{"compound": "cubic LaAlO3", "space_group": "Pm-3m", "system": "+1.5% uniaxial strain along [110]", "method": "HSE06@PBE", "computed E_g^dir [eV]": 5.146, "experiment": "unstrained LaAlO3 (R-3c): band gap = 5.6 eV (single crystal, optical measurement)"}
{"compound": "BaSr2Hf3O9", "space_group": "P-3m1", "method": "HSE", "computed E_g^dir [eV]": 5.483}
{"compound": "AlSb", "space_group": "F-43m", "method": "MS2", "computed E_g^dir [eV]": 2.294, "experiment": "smallest direct gap = 2.3 eV (zincblende, 295 K, critical point E0, electroreflectance)"}
{"compound": "ScBiO3", "space_group": "R3c, No. 161", "method": "GW (G0W0@PBE)", "computed E_g^dir [eV]": 4.150}
{"compound": "ordered Zr0.5Ti0.5O2", "space_group": "Cmmm, No. 65", "system": "+0.5% (001) biaxial strain", "method": "vdW-DF-C09", "computed E_g^dir [eV]": 2.226, "experiment": "unstrained Zr0.5Ti0.5O2 (alloy, Pbcn): band gap = 3.65 eV (diffuse reflectance at room temperature)"}
{"compound": "ordered In0.5Sc0.5N", "space_group": "P-4m2, No. 115", "method": "HSE", "computed E_g^dir [eV]": 3.029}
{"compound": "InAlO3", "space_group": "Cm, No. 8", "method": "GW (G0W0@PBE)", "computed E_g^dir [eV]": 3.772}
{"compound": "PbZnO2", "space_group": "P4mm", "method": "r²SCAN", "computed E_g^dir [eV]": 2.175}
{"compound": "AlCdInO4", "space_group": "R3m, No. 160", "method": "HSE", "computed E_g^dir [eV]": 2.746}
{"compound": "CdZnF4", "space_group": "Cmmm", "method": "HSE06@PBE", "computed E_g^dir [eV]": 5.332}
{"compound": "W2Mo2S7Se", "space_group": "Pm, No. 6", "method": "r2SCAN+rVV10", "computed E_g^dir [eV]": 1.485}
{"compound": "Na3LiNb4O12", "space_group": "C2, No. 5", "method": "HSE06@PBE", "computed E_g^dir [eV]": 5.883}
{"compound": "SnNF", "space_group": "F-43m, No. 216", "method": "HSE", "computed E_g^dir [eV]": 1.295}
{"compound": "GeSi11", "space_group": "Pmm2, No. 25", "system": "+1% strain applied along the [010] axis", "method": "GFN1-xTB (tight binding)", "computed E_g^dir [eV]": 0.476}
{"compound": "rock-salt MgO", "method": "PW91", "computed E_g^dir [eV]": 4.537, "experiment": "band gap = 7.7 eV (direct, optical)"}
{"compound": "SrCaTi2O6", "space_group": "Cmmm, No. 65", "system": "+1% (001) biaxial strain", "method": "r²SCAN", "computed E_g^dir [eV]": 2.500}
{"compound": "ScGa3Al2N6", "space_group": "P3m1, No. 156", "method": "GGA-PBEsol", "computed E_g^dir [eV]": 2.606}
{"compound": "rock-salt LiCl", "method": "HSE06@PBE", "computed E_g^dir [eV]": 7.765, "experiment": "band gap = 9.4 eV"}
{"compound": "Pb2HfTiO6", "space_group": "P4mm, No. 99", "system": "at a pressure of 10 GPa", "method": "revPBE", "computed E_g^dir [eV]": 1.878}
{"compound": "RbBiS2", "space_group": "R-3m", "method": "HSE06@PBE", "computed E_g^dir [eV]": 2.402}
{"compound": "ordered Mg0.75Zn0.25O", "space_group": "P4/mmm, No. 123", "system": "at a pressure of 5 GPa", "method": "HSE", "computed E_g^dir [eV]": 5.582}
{"compound": "NaCl-type SrSe", "method": "GW (G0W0@PBE)", "computed E_g^dir [eV]": 4.202, "experiment": "smallest direct gap = 4.47 eV (NaCl type, single crystal, 2 K, direct gap at X point)"}
{"compound": "BiSbI6", "system": "sheet, +1% uniaxial strain along the shortest lattice vector", "method": "HSE", "computed E_g^dir [eV]": 3.031}
{"compound": "ordered Ge0.5Si0.5O2", "space_group": "Cmmm, No. 65", "system": "under uniaxial strain of +3% in the [010] direction, other dimensions fixed", "method": "r²SCAN", "computed E_g^dir [eV]": 3.047}